barium strontium telluride (Ba$_3$SrTe$_4$) in Pm-3m, no. 221 | PET-OMAD-S (machine-learned potential) | shear modulus (VRH average): 16.90 GPa | E$_{Hill}$: 43.20 GPa | highest zone-center phonon frequency of the computed cell: 109.3 cm⁻¹ | mixing energy relative to BaTe and SrTe in the Fm-3m structure: 15.43 meV/atom | Poisson's ratio (Hill): 0.278 | speed of sound (longitudinal, polycrystalline): 3.260 km/s
magnesium arsenide (Mg$_3$As$_2$) in C2/m, no. 12 | GGA-PBEsol | shear modulus (VRH average): 25.98 GPa | E$_{Hill}$: 67.61 GPa | highest zone-center phonon frequency of the computed cell: 344.1 cm⁻¹ | Poisson's ratio (Hill): 0.301 | speed of sound (longitudinal, polycrystalline): 5.095 km/s | transverse acoustic velocity v$_T$ in polycrystalline form: 2.717 km/s
B2 ScCu in Pm-3m | PET-OMAD-S (machine-learned potential) | shear modulus (VRH average): 40.73 GPa | E$_{Hill}$: 106.2 GPa | c$_{11}$: 126.0 GPa | c$_{12}$: 72.51 GPa | c$_{44}$: 53.98 GPa | highest zone-center phonon frequency of the computed cell: 241.1 cm⁻¹
indium aluminum nitride (InAlN$_2$) in R-3m, no. 166 | GGA-PBEsol | shear modulus (VRH average): 136.1 GPa | E$_{Hill}$: 337.0 GPa | c$_{11}$: 412.6 GPa | c$_{12}$: 131.1 GPa | c$_{13}$: 93.22 GPa
rutile SnO$_2$ | GGA-PBEsol | shear modulus (VRH average): 88.24 GPa | E$_{Hill}$: 229.6 GPa | c$_{11}$: 230.4 GPa | c$_{12}$: 162.9 GPa | c$_{13}$: 144.1 GPa; vs expt.: shear modulus 101.8 GPa (cassiterite (rutile structure), 298 K, isotropic average), Young's modulus 236 GPa (298 K), C11 261.7 GPa (cassiterite (rutile structure), 298 K), C12 177 GPa (single crystal, ultrasonic pulse superposition), C13 155.5 GPa (single crystal)
CaAl$_2$Ga$_2$ intermetallic in P-3m1, no. 164 | PET-OMAD-S (machine-learned potential) | shear modulus (VRH average): 16.93 GPa | E$_{Hill}$: 45.39 GPa | c$_{11}$: 76.90 GPa | c$_{12}$: 39.90 GPa | c$_{13}$: 35.24 GPa | c$_{33}$: 57.79 GPa
c-BN | GGA-PBEsol | shear modulus (VRH average): 388.2 GPa | E$_{Hill}$: 872.0 GPa | c$_{11}$: 792.3 GPa | c$_{12}$: 182.2 GPa | c$_{44}$: 456.2 GPa | Poisson's ratio (Hill): 0.123; vs expt.: shear modulus 405 GPa (cubic, polycrystal, 298 K), Young's modulus 850 GPa (cubic, polycrystal, bulk, 100 nm indent depth, nanoindentation), C11 820 GPa (cubic (c-BN)), C12 190 GPa (cubic (c-BN)), C44 480 GPa, Poisson's ratio 0.15 (cubic)
Al$_4$Sb$_3$As in R3m, no. 160 | PET-MAD-S 1.6 (machine-learned potential) | shear modulus (VRH average): 29.85 GPa | E$_{Hill}$: 75.70 GPa | c$_{11}$: 97.98 GPa | c$_{12}$: 34.78 GPa | c$_{13}$: 28.08 GPa | c$_{33}$: 111.7 GPa